First-principles data

Task: estimate the PBE result for the (010) face of PbSnTe₂ (No. 12) (6.9 Å thick layer).
Answer: E_surf 0.40 J/m^2

Task: estimate the r2SCAN result for a thin (001)-oriented layer of Au (film thickness ~12 Å).
Answer: density of states N(E) averaged over approximately EF ± 0.2 eV 0.273 states/eV per atom

Task: estimate the LDA result for a neutral vacancy on the Ge sublattice in GeSi₃ (No. 166) (32-atom simulation cell).
Answer: density of states N(E) averaged over approximately EF ± 0.4 eV 0.480 states/eV per atom

Task: estimate the PBE result for Sc-site Y in L12 ScPt₃ (No. 221) (site fraction 1/8).
Answer: energy of substitution 0.35 eV

Measurements on Sr2PdO3 (Immm) find a volume of 15.05 Å³/atom (diffraction).
Task: estimate the rev-vdW-DF2 result for Sr₂PdO₃ (No. 71).
Answer: atomic volume 15.2 Å³ per atom

Task: estimate the optB86b-vdW result for Cu₆GaSn (No. 187) (remark: doubtful: it includes the strain energy of another functional's geometry).
Answer: formation energy from the elements -0.04 eV/atom

Task: estimate the PBEsol result for NbTa₃O₈ (No. 10).
Answer: density of states N(E) averaged over approximately EF ± 0.4 eV 0.425 states/eV per atom

Q: What does PBE give for an atomically thin sheet of HfSnSeS₃?
A: The CBM depth below vacuum is 6.18 eV.